Calculated properties

InAl4As4Sb (space group I-4m2), +0.8% biaxial strain in the (001) plane
functional: HSE06
computed E_g^dir: 1.623 eV
energy difference ΔE with respect to the unstrained lattice: 0.958 meV atom⁻¹
average of the two in-plane principal stresses (tension taken as positive): 0.822 GPa

C₂H₆N₄Se₂ (space group #14), pressure: 1.5 GPa
functional: r2SCAN+D3(BJ)
hole effective mass (harmonic mean over directions): 1.299 mₑ

C₁₀H₁₀FeN₄O₁₀ (space group #2), pressure: 4.5 GPa
functional: r2SCAN+rVV10
lattice parameter a: 4.483 Å
cell length b: 6.047 Å
lattice parameter c: 11.83 Å
mass per unit volume: 2.337 g/cm3
mean NN distance: 1.173 Å
smallest first-neighbour distance of nitrogen: 1.032 Å
experiment: C10H10FeN4O10 (P-1): a = 4.929, b = 6.426, c = 12.281 Å (single crystal, 298 K, single-crystal X-ray diffraction, on the paper's own axes)

Co₃B₂ (space group #127), pressure: 6 GPa
functional: r2SCAN-L
DOS near E_F (about ±0.2 eV): 0.740 states/eV per atom
near-E_F spin polarization: -24.68 %
maximum local spin moment: 0.488 μ_B

VMo2TaO8 (space group P3m1)
functional: r2SCAN-L
DOS near E_F (about ±0.4 eV): 0.195 states/eV per atom
near-E_F spin polarization: -50.77 %
maximum local spin moment: 0.689 μ_B

ordered Na₀.₅Li₀.₅NbTe₂ (space group #164)
functional: PBEsol
θ_D from the mean sound velocity: 262.0 K

MgCd₂Sc₆Ga₃ (space group #12)
functional: r²SCAN
DOS near E_F (about ±0.4 eV): 0.651 states/eV per atom
G_VRH: 41.16 GPa
aggregate Young's modulus Y (VRH): 104.6 GPa
ν_VRH: 0.270
longitudinal acoustic velocity (polycrystalline average): 5.127 km s⁻¹
S-wave velocity of the polycrystalline material: 2.877 km s⁻¹

PtCu (space group #5), -1.2% isotropic strain within the (100) plane
functional: r²SCAN
energy difference ΔE with respect to the unstrained lattice: 4.842 meV atom⁻¹
average of the two in-plane principal stresses (tension taken as positive): -4.703 GPa

Nb₅Si₃ (pentaniobium trisilicide) (space group #140)
functional: BEEF-vdW
DOS near E_F (about ±0.4 eV): 0.436 states/eV per atom

LiAgCrO₄ (space group #82), +1.2% axial strain in the [001] direction
functional: HSE06
E_onset (α = 10 μm⁻¹): 3.484 eV
reflectivity at 589 nm: 11.40 %
n at 589 nm: 2.020
extinction coefficient κ (λ = 589 nm): 0.000
n at 193 nm: 1.928
extinction coefficient κ (λ = 193 nm): 0.690

HgMoF₆ (space group #148)
functional: PBEsol
computed E_g^dir: 0.714 eV

Mg₄AuCu₂Ga (space group #166)
functional: SOGGA
DOS near E_F (about ±0.2 eV): 0.274 states/eV per atom

2H-VTe2 (space group P63/mmc), on the lattice of TaTe2
functional: LDA
computed bandgap energy: 0.0 eV

Ti6O (space group P-31c), +2% biaxial strain in the (0001) plane
functional: GFN1-xTB (tight binding)
energy difference ΔE with respect to the unstrained lattice: 11.09 meV atom⁻¹
average of the two in-plane principal stresses (tension taken as positive): 4.733 GPa

AgNCO (space group #160), at the lattice parameters of NaNCO
functional: PBEsol
remark: without LO-TO splitting
highest-frequency Γ mode without LO–TO splitting: 2193 cm^-1

CoSi (cobalt monosilicide) (space group #198), at the lattice parameters of VSi
functional: PET-OMAD-S (machine-learned potential)
longitudinal acoustic velocity (polycrystalline average): 4.362 km s⁻¹
S-wave velocity of the polycrystalline material: 2.937 km s⁻¹
θ_D from the mean sound velocity: 406.5 K
experiment: unstrained CoSi (P213): Debye temperature 625 K (single crystal, from elastic constants, from measured low-temperature elastic constants)

WMoCo (space group Imm2)
functional: LDA
remark: doubtful: it includes the strain energy of another functional's geometry
enthalpy of formation: 0.2 eV atom⁻¹

Pd6Si (space group P4/mmm), at 6 GPa
functional: HSE06
DOS near E_F (about ±0.2 eV): 0.308 states/eV per atom

In₄N₂PSb (space group #38)
functional: PBEsol
DOS near E_F (about ±0.2 eV): 0.183 states/eV per atom

RuAgF₆ (space group #163), pressure: 10 GPa
functional: HSE06
remark: doubtful
hole effective mass (harmonic mean over directions): 2.445 mₑ

Hg₃BeS₂Se₂ (space group #35)
functional: revM11
computed E_g^dir: 5.611 eV

In₃Al₃P₄As₂ (space group #156)
functional: r²SCAN
lattice parameter a: 4.064 Å
lattice parameter c: 19.98 Å
mass per unit volume: 4.062 g/cm3
mean NN distance: 2.459 Å

Be2Ge (space group Fm-3m)
functional: SevenNet-0 (machine-learned potential)
incompressibility: 89 GPa

Hf₅ZrSn₂Ge (space group #38), +2.4% axial strain in the [010] direction
functional: PBEsol
DOS near E_F (about ±0.2 eV): 0.353 states/eV per atom
energy difference ΔE with respect to the unstrained lattice: 5.912 meV atom⁻¹
σ (uniaxial, tension positive): 3.816 GPa

Y₃O₄Br (space group #123)
functional: PBEsol
enthalpy of formation: -3.3 eV atom⁻¹

ordered InBr₀.₈I₀.₂ (space group #12)
functional: PET-MAD-S 1.6 (machine-learned potential)
enthalpy of formation: -0.8 eV atom⁻¹

ZrRuSi (space group #44)
functional: PBEsol
average volume per atom: 16 Å^3/atom
experiment: ZrRuSi (P-62m): volume 15.78 Å³/atom (diffraction)

Nb₂In (space group #139)
functional: PET-OMAD-S (machine-learned potential)
remark: without LO-TO splitting
highest-frequency Γ mode without LO–TO splitting: 190 cm^-1

MoIrNi (space group #11), -0.5% isotropic strain within the (001) plane
functional: HSEsol
computed bandgap energy: 0.0 eV

Pb3Mg2S5 (space group C2/m)
functional: PBEsol
computed E_g^dir: 1.113 eV

Zr2WSi2 (space group P4/mbm)
functional: PBEsol
average volume per atom: 17 Å^3/atom

Ti₅Co₇ (space group #164)
functional: r²SCAN
remark: doubtful
magnetization M: 0.3 μ_B/atom